Calculated properties

## rhombohedral Sc4IrPt2Zn (space group R-3m, no. 166), Zr(Sc) defect (8-fold site), site fraction 1/16
HSE06 hybrid DFT results
N(E) within ~0.4 eV of E_F: 0.391 states/eV per atom

## hexagonal SrRh6Sb3As (space group P-6m2, no. 187)
WC results
N(E) within ~0.4 eV of E_F: 0.481 states/eV per atom

## 1T-TiTe2 (space group P-3m1)
rev-vdW-DF2 results
N(E) within ~0.4 eV of E_F: 0.540 states/eV per atom

## Ba2MoO4 (space group I4/mmm), neutral O vacancy (next to 2 Mo), 35-atom cell
r2SCAN meta-GGA results
N(E) within ~0.4 eV of E_F: 0.464 states/eV per atom

## tetragonal CaPt7Sb2P2 (space group I4/mmm, no. 139), Pb(Sb) defect, site fraction 1/4
r2SCAN+SOC results
N(E) within ~0.4 eV of E_F: 0.355 states/eV per atom

## tetragonal WPd2 (space group I4/mmm, no. 139), neutral Pd(W) defect, 27-atom simulation cell
r2SCAN-L results
N(E) within ~0.4 eV of E_F: 0.741 states/eV per atom

## FeAl (space group Pm-3m), Nb substituting for Al, 1 in 16
DFT (PBEsol) results
N(E) within ~0.4 eV of E_F: 1.106 states/eV per atom
spin polarization ratio near the Fermi energy: -50.68 %
max. atomic spin moment m_s: 0.885 Bohr magnetons

## orthorhombic Ti2NbB4 (space group Immm, no. 71), Zr(Nb) defect, site fraction 1/5
SCAN results
N(E) within ~0.4 eV of E_F: 0.302 states/eV per atom

## L12 Fe3Ge
AM05 results
N(E) within ~0.4 eV of E_F: 0.960 states/eV per atom
spin polarization ratio near the Fermi energy: -56.25 %
max. atomic spin moment m_s: 2.102 Bohr magnetons
experimental value: ordered moment = 2.2 μB (for Fe, magnetization and Mossbauer spectroscopy)

## SrCo2Ga3 (space group Cmcm)
vdW-DF2 results
N(E) within ~0.4 eV of E_F: 0.724 states/eV per atom

## NiZnAs (space group F-43m), In substituting for Zn, 1 in 8
r2SCAN+rVV10 results
N(E) within ~0.4 eV of E_F: 0.393 states/eV per atom

## monoclinic Ta16Ru2C9 (space group C2/m, no. 12), pair in the close arrangement
HSE06 hybrid DFT results
N(E) within ~0.4 eV of E_F: 0.322 states/eV per atom

## trigonal LuPdSn (space group P31m, no. 157)
DFT-LDA results
N(E) within ~0.4 eV of E_F: 0.415 states/eV per atom

## monoclinic SrWF5 (space group C2/c, no. 15)
DFT (PBEsol) results
N(E) within ~0.4 eV of E_F: 0.782 states/eV per atom

## orthorhombic WTiV2O8 (space group Cmmm, no. 65)
r2SCAN meta-GGA results
N(E) within ~0.4 eV of E_F: 0.336 states/eV per atom
spin polarization ratio near the Fermi energy: 87.44 %
max. atomic spin moment m_s: 1.458 Bohr magnetons

## tetragonal BaO10 (space group P4/mmm, no. 123)
rev-vdW-DF2 results
N(E) within ~0.4 eV of E_F: 0.930 states/eV per atom

## trigonal Ti2TaAlC2 (space group P-3m1, no. 164), Cd(Al) defect, 25% Cd doping
DFT (PBEsol) results
N(E) within ~0.4 eV of E_F: 0.372 states/eV per atom

## BaPd5 (space group P6/mmm), Au substituting for Pd (8-fold site), 1 in 30
HSE06 hybrid DFT results
N(E) within ~0.4 eV of E_F: 0.608 states/eV per atom

## triclinic ZrTi4VN6 (space group P1, no. 1), neutral Vac(N) defect (next to 5 Ti and 1 V), 36-atom simulation cell
r2SCAN+D3(BJ)-ATM results
N(E) within ~0.4 eV of E_F: 0.436 states/eV per atom

## PbSi5Ge6 (space group P3m1), neutral Pb-on-Si antisite (site 4 of 5), 36-atom cell
HSE06 hybrid DFT results
N(E) within ~0.4 eV of E_F: 0.121 states/eV per atom

## rhombohedral NaRuBi2O6 (space group R3, no. 146), neutral V(Bi) defect (site 1 of 2), 30-atom simulation cell
DFT (PBEsol) results
N(E) within ~0.4 eV of E_F: 0.499 states/eV per atom

## tetragonal BaGa3Si (space group I4mm, no. 107)
DFT (PBEsol) results
N(E) within ~0.4 eV of E_F: 0.267 states/eV per atom

## Ti2ZnSb3 (space group P-4m2), In substituting for Zn, 1 in 4
DFT (PBEsol) results
N(E) within ~0.4 eV of E_F: 0.623 states/eV per atom

## V4CrFe3 (space group P4/mmm), neutral Cr vacancy, 32-atom cell
DFT (PBEsol) results
N(E) within ~0.4 eV of E_F: 1.175 states/eV per atom
spin polarization ratio near the Fermi energy: 27.30 %
max. atomic spin moment m_s: 0.923 Bohr magnetons